Calculated properties

| compound | space group | method | result | measured |
|---|---|---|---|---|
| Ba1 Pt2 | P6/mmm | r²SCAN+rVV10 | average volume per atom 25.4 Å3/atom | - |
| −2%-strained Pt/Co3/Pd2/Zn1 multilayer | - | spin-polarised PBEsol | WF 4.53 eV | - |
| Co1 La2(001) surface | I4/mcm | r2SCAN meta-GGA | work function φ 2.87 eV | - |
| Ba1 O1 S1 Zn1 | Cmcm | r2SCAN meta-GGA | theoretical band gap Eg 2.69 eV | band gap = 3.9 eV (powder, diffuse reflectance) |